DFT results

CuGeAsTe (P-3m1, #164); r²SCAN+rVV10; mean atomic volume 23.9 Å3/atom
Rh7Ga2As3 (R-3m); r²SCAN+rVV10; mean atomic volume 14.7 Å3/atom
Te2Se (P63mc); r²SCAN+rVV10; mean atomic volume 30.5 Å3/atom
Co2O3 (C2/m), no spin; r²SCAN+U+rVV10; mean atomic volume 9.1 Å3/atom
Sr10As2Se7 (Pnnm); DFT-r2SCAN; mean atomic volume 32.0 Å3/atom
Be3ZnTe4 (P-43m, #215); r²SCANh; mean atomic volume 24.0 Å3/atom
Si24O50 (I-4m2, #119); DFT-r2SCAN; mean atomic volume 18.2 Å3/atom
Mg3ScN3 (P63/mmc); DFT-r2SCAN; mean atomic volume 12.1 Å3/atom
CoY2Se (Cmcm, #63); DFT-r2SCAN; mean atomic volume 22.8 Å3/atom
MoV2TiO10 (P2_1, #4); r²SCAN+rVV10; mean atomic volume 14.9 Å3/atom
AgHfF7 (P21); r²SCAN+rVV10; mean atomic volume 12.7 Å3/atom
mercury indium sulfide thiospinel; DFT-r2SCAN; mean atomic volume 23.4 Å3/atom; vs lab value: volume = 22.57 Å³/atom (diffraction)
TiSc2N3 (P-3m1, #164); DFT-r2SCAN; mean atomic volume 10.6 Å3/atom
GdSi23O47F (P1, #1); DFT-r2SCAN; mean atomic volume 13.0 Å3/atom
AlTcN2 (C2); DFT-r2SCAN; mean atomic volume 11.2 Å3/atom
Zn8MgP2Se6 (Imm2, #44); r²SCAN+rVV10; mean atomic volume 21.5 Å3/atom
Nb2Ta5Te (P2_1/c, #14); DFT-r2SCAN; mean atomic volume 20.9 Å3/atom
YCsS2 (R-3m, #166); r²SCAN+rVV10; mean atomic volume 28.7 Å3/atom
Zn3Ga4Ge3N10 (P1); DFT-HSE06; mean atomic volume 11.4 Å3/atom
NbLiSiO5 (P2_1/c, #14); DFT-r2SCAN; mean atomic volume 12.1 Å3/atom
Ni2Sr2GeP (Aem2, #39); DFT-r2SCAN; mean atomic volume 21.6 Å3/atom
WTa2Ga9Ca8RbSi6O42 (C2, #5); DFT-PBEsol; mean atomic volume 12.5 Å3/atom
vanadium pentoxide (P2_1/m, #11); r²SCAN+D4; mean atomic volume 12.3 Å3/atom; vs lab value: V2O5 (Pmmn): volume = 12.80 Å³/atom (292 K, diffraction)
Hf2BaN3 (P-3m1, #164); DFT-r2SCAN; mean atomic volume 14.2 Å3/atom